We ran PBEsol on a 2D form of germanous oxide (GeO) and found that its calculated smallest direct gap is 2.828 eV.
We ran PBEsol on ZnTe (P63mc) and found that its hole eff. mass (directional harmonic avg.) is 0.212 m_0. Experiment gives ZnTe (zincblende, F-43m) a hole mass of 0.65 m_e (300 K).
When orthorhombic Cs2Nb2I3Br3 (Amm2) is calculated with LDA (remark: without LO-TO splitting), the highest phonon wavenumber at q = 0 (without LO–TO splitting) is 295 cm⁻¹.
We ran RPBE on monoclinic HfMoSe2Te2 (P2/m) (remark: doubtful: it includes the strain energy of another functional's geometry) and found that its E_form is -0.52 eV atom⁻¹.
We ran PBEsol on orthorhombic RuCo2PtAl4 (Cmmm) (biaxially strained by -1% in the (001) plane) and found that its calculated band-gap energy is 0.00 eV.
When cubic lanthanum pyrosilicate (La2Si2O7) (Fd-3m) (-0.8% uniaxial deformation along [001]) is calculated with HSE06, the calculated smallest direct gap is 5.495 eV.
We ran PBEsol on tetragonal MgZn4O5 (I-4) (biaxially strained by +2% in the (001) plane) and found that its volume per atom is 11.9 Å³/atom.
We ran HSE06@PBE on cubic barium metastannate (Pm-3m) and found that its calculated band-gap energy is 2.56 eV. When it is measured, the band gap is 3.1 eV (perovskite).
We ran PBE on monoclinic Ti3PtSi4 (P21/m) (+2.4% uniaxial deformation along [100], cell otherwise fixed) and found that its N(E) within ~0.4 eV of EF is 0.537 states/eV per atom, its strain energy is 4.076 meV per atom and its uniaxial normal stress (compression negative) is 3.766 GPa.
When zinc-blende indium mononitride is calculated with HSE06, the calculated band-gap energy is 0.39 eV. In experiments on it, the band gap is 0.61 eV (zincblende, direct).
We ran PBEsol on tetragonal Cd2VO4 (I4/mmm) (remark: doubtful) and found that its volume per atom is 11.7 Å³/atom.
We ran PBE on orthorhombic chromium(III) vanadate (Cmcm) (-1.5% uniaxial deformation along [001], cell otherwise fixed) and found that its average nearest-neighbor distance is 1.763 Å, its shortest bond length from O to its first coordination sphere is 1.668 Å and its largest O–ligand distance in the first coordination shell is 2.000 Å.
When rhombohedral GaAl4As5 (R3m) (+2.4% uniaxial deformation along [0001]) is calculated with r²SCANh, the calculated band-gap energy is 2.10 eV.
When Zn3As2O8 (C2/c) is calculated with HSE06@PBE, the calculated band-gap energy is 4.17 eV.
We ran LAK on trigonal WSnHfSe6 (P3m1) (keeping the VSnHfSe6 lattice) and found that its N(E) within ~0.2 eV of EF is 0.202 states/eV per atom.
When cubic FePtNiGa (F-43m) is calculated with PBE, the magnetization M is 0.82 μB per atom.
We ran PBEsol on orthorhombic Ba2LaCo3O7 (Pmmm) and found that its volume per atom is 13.2 Å³/atom.
We ran r2SCAN on monoclinic Mg3ZnS4 (C2/m) (biaxially strained by -1.2% in the (010) plane) (remark: doubtful) and found that its hole eff. mass (directional harmonic avg.) is 0.695 m_0.
We ran HSE06 on a 2D form of BaGeO2 (keeping the PbGeO2 lattice) and found that its calculated smallest direct gap is 2.825 eV.
When tetragonal Pt2TiCu9 (P4/mmm) is calculated with MACE-MPA-0 (machine-learned potential), the E_form is -0.09 eV atom⁻¹.
We ran PBE on zinc-blende BP (F-43m) and found that its volume per atom is 11.7 Å³/atom. Experimentally, it has a volume of 11.77 Å³/atom (diffraction).
When Ba2SrTi3O9 (Cmmm) (-1.6% uniaxial strain along [100]) is calculated with PBEsol, the strain energy is 3.132 meV per atom and the uniaxial normal stress (compression negative) is -4.849 GPa.
We ran EDIP (force field) on elemental silicon (Si) and found that its G_VRH is 64.36 GPa, its aggregate Young's modulus Y (VRH) is 159.1 GPa, its C11 is 172.0 GPa, its C12 is 64.76 GPa, its C44 is 72.73 GPa and its VRH Poisson's ratio is 0.236. In experiments on it, the shear modulus is 67 GPa (polycrystal, 298 K), the Young's modulus is 160 GPa (roughly), the C11 is 166 GPa (single crystal, 300 K), the C12 is 63.93 GPa (diamond, 298 K, p-type, 410 ohm cm, ultrasound), the C44 is 79.51 GPa (298 K) and the Poisson's ratio is 0.22 (polycrystal, polysilicon).
We ran PBE on rutile (titanium(IV) oxide) (remark: doubtful) and found that its electron effective mass is 0.88 m_0. In the lab, TiO2 (anatase, I41/amd) shows an electron mass of 1 m_e (smallest effective mass, slightly oxygen-deficient).
We ran PBE on rhombohedral Pd4Al3Pb (R3) and found that its N(E) within ~0.2 eV of EF is 0.212 states/eV per atom.
We ran PBEsol on a 2D form of molybdenum(IV) telluride (MoTe2) (ε_biax = -1% in plane) and found that its valence band maximum below the vacuum level is 4.90 eV.
When h-BN (P63/mmc) (-2% biaxial strain in the (0001) plane) is calculated with rev-vdW-DF2, the calculated band-gap energy is 3.65 eV. When unstrained BN (hexagonal layered, P63/mmc) is measured, the band gap is 6.08 eV (two-photon excitation spectroscopy).
We ran PBEsol on monoclinic TaIrO4 (P21/c) (at p = 15 GPa) (remark: doubtful: the gap is so narrow that the bands may be inverted) and found that its hole eff. mass (directional harmonic avg.) is 0.948 m_0.
When rhombohedral Ba2BiSbO6 (R-3) (biaxially strained by +1.6% in the (10-10) plane) is calculated with PBEsol, the lowest optical phonon frequency at Γ (imaginary shown as negative) is 47.69 cm⁻¹.
We ran PBEsol on CsCl-type iron monoaluminide and found that its N(E) within ~0.2 eV of EF is 1.061 states/eV per atom, its Fermi-surface average of vF is 3.210 10⁵ m/s, its spin polarization ratio near the Fermi energy is -73.65 % and its highest spin moment of any atom is 0.738 Bohr magnetons. When it is measured, the ordered moment is 0 μB (for Fe).
When orthorhombic Mg2Hg2STe3 (Pmm2) is calculated with PET-OMat-S (machine-learned potential), the K0 is 36 GPa.
When trigonal WTeMoO9 (P-3m1) (0% unlike-species pairs, P-3m1 ordering) is calculated with r2SCAN (remark: doubtful: it includes the strain energy of another functional's geometry), the E_form is -1.75 eV atom⁻¹.